{"compound": "Pd₃Zn (221)", "space_group": "Pm3̄m", "method": "r2SCAN", "work function φ [eV]": 4.78}
{"compound": "Bi4Sb2Se3", "space_group": "P-3m1", "method": "HSE06+D3", "theoretical energy band gap [eV]": 0.67}
{"compound": "HoY₃ (0001)", "space_group": "P6₃/mmc", "method": "r2SCAN", "specific surface energy [J m⁻²]": 0.99}
{"compound": "CsPtGe", "space_group": "P6₃/mmc", "method": "r2SCAN", "formation energy per atom [eV per atom]": -0.34}
{"compound": "Sr₃InO", "space_group": "Pm3̄m", "method": "r2SCAN", "elongation of the equilibrium morphology": 1, "degree of flatness of the equilibrium particle shape": 1, "mean surface energy of the equilibrium morphology [J m⁻²]": 0.678, "formation energy E_f of 5 nm NPs [eV per atom]": -1.312, "Wulff crystal sphericity": 0.94}
{"compound": "RbLa2CuW4O16", "space_group": "P1", "method": "HSEsol", "total magnetic moment per atom [Bohr magnetons per atom]": 0.00}
{"compound": "LaZnGa3", "space_group": "I-4m2", "method": "r2SCAN", "total magnetic moment per atom [Bohr magnetons per atom]": 0.00}
{"compound": "CuNbO₃F (010)", "space_group": "P1̄", "method": "r²SCAN+U", "specific surface energy [J m⁻²]": 0.57}
{"compound": "MnSeO₃", "space_group": "Pnma", "method": "r²SCAN+rVV10", "incompressibility [GPa]": 94}
{"compound": "Cu₂ZnGeSe₂S₂", "space_group": "Pmn2₁", "measured": "Cu2ZnGeSe2S2 (alloy, I-4): band gap = 1.69 eV (film, external quantum efficiency edge)", "method": "HSE06 with spin-orbit coupling", "theoretical energy band gap [eV]": 1.44}
{"compound": "MnIr₂Zn", "space_group": "Fm3̄m", "method": "r2SCAN", "formation energy per atom [eV per atom]": -0.34}
{"compound": "Cu₃TiO₆", "space_group": "C2/m", "method": "r2SCAN", "mass per unit volume [g/cm³]": 5.47, "E_compound − E_competing phases [meV per atom]": 85, "E_coh per atom [eV per atom]": 4.72}
{"compound": "Ge3As2Te6", "space_group": "R-3m", "system": "(0001) surface", "method": "RPBE", "RPBE adsorption energy of CO [eV]": -0.01}
{"compound": "Zn5TeSe4", "space_group": "I-4m2", "system": "neutral Se vacancy, Se-rich", "method": "r²SCAN+rVV10", "formation energy [eV]": 3.89}
{"compound": "CaAsS₃", "space_group": "P2₁/c", "method": "an optimally tuned hybrid (PBE-based)", "short-range HFX fraction α_SR (tuned) [%]": 28.6, "Wannier function spread (tuning orbital) [Å²]": 2.10}
{"compound": "Nb₄AlC₂", "space_group": "P6₃/mmc", "method": "r2SCAN", "mean surface energy of the equilibrium morphology [J m⁻²]": 2.61, "proportion of the equilibrium particle surface occupied by the dominant facet type [%]": 32, "elongation of the equilibrium morphology": 1.06, "Wulff crystal sphericity": 0.94, "formation energy E_f of 5 nm NPs [eV per atom]": -0.302}
{"compound": "Y₂B₃C₂", "space_group": "Cmmm", "method": "LDA", "rigidity modulus [GPa]": 67, "Young's modulus E [GPa]": 178}
{"compound": "BaLa2ZnS5", "space_group": "I4/mcm", "method": "r²SCAN+rVV10", "theoretical energy band gap [eV]": 1.81}
{"compound": "Fe3Ni6Ga", "space_group": "P21/m", "system": "(10-2) surface", "method": "r2SCAN", "specific surface energy [J m⁻²]": 2.30}
{"compound": "ringwoodite (Mg₂SiO₄)", "measured": "Mg2SiO4 (forsterite, Pnma): band gap = 8.8 eV", "method": "HSE06", "theoretical energy band gap [eV]": 7.02}
{"compound": "Ti₄MnSb₂", "space_group": "I4/mcm", "method": "r2SCAN", "formation energy per atom [eV per atom]": -0.46}
{"compound": "Gd₂BeSi₃ (111)", "space_group": "Fmmm", "method": "r2SCAN", "remark": "on (111), next to Be, Gd and Si", "r2SCAN final-state (FS) energy of H₂ split into neighbouring adsorbates [eV]": -0.75}
{"compound": "In₃Al₈SbP₁₂", "space_group": "P1", "method": "a fit to the RPA's screening (on r²SCAN's bands)", "range-separation parameter μ [Å⁻¹]": 1.19}
{"compound": "monoclinic Y₂WO₆", "method": "HSE06", "theoretical smallest direct gap [eV]": 4.89, "theoretical band gap with SOC [eV]": 4.81}
{"compound": "ZrW₂₄Mo₇", "space_group": "Fm3̄m", "method": "r2SCAN", "volume [Å3/atom]": 16.0}
{"compound": "GdNi2Ga", "space_group": "Pmma", "method": "r2SCAN", "remark": "the magnetic order is undecided", "maximum on-site magnetic moment [μ_B]": 7.04, "saturation magnetic polarisation J_s [T]": 0.00, "unsigned degree of spin polarisation at E_F [%]": 0.00, "magnetic energy difference ΔE = E_other − E_FM (lowest-energy other order) [meV per magnetic atom]": -1}
{"compound": "PbCu16Cd7Si8Se24S8", "space_group": "Cm", "system": "(110) surface", "method": "r2SCAN", "remark": "may be polar", "specific surface energy [J m⁻²]": 0.50}
{"compound": "Ti₃GaC₂", "space_group": "P6₃/mmc", "system": "isolated Re solute atom", "method": "r2SCAN", "solution energy of Re on the Ti site [eV]": -0.31, "enthalpy of solution of Re substituting for Ti at the solubility limit [eV]": -0.10, "ΔV per Re-for-Ti substitution [Å^3]": -3.4}
{"compound": "CaAlO(BO₃)", "space_group": "Ccc2", "system": "neutral O-site vacancy, O-rich", "method": "r2SCAN", "formation energy [eV]": 6.31}
{"compound": "Ag3PS4", "space_group": "Pmn21", "method": "r²SCAN+rVV10", "formation energy per atom [eV per atom]": -0.25}
{"compound": "spinel LiV₂O₄", "method": "r2SCAN", "rigidity modulus [GPa]": 68, "Young's modulus E [GPa]": 178}
{"compound": "In₂₈Ga₃SbO₄₈ (11̄1)", "space_group": "P1̄", "method": "r2SCAN", "remark": "may be polar", "specific surface energy [J m⁻²]": 0.96}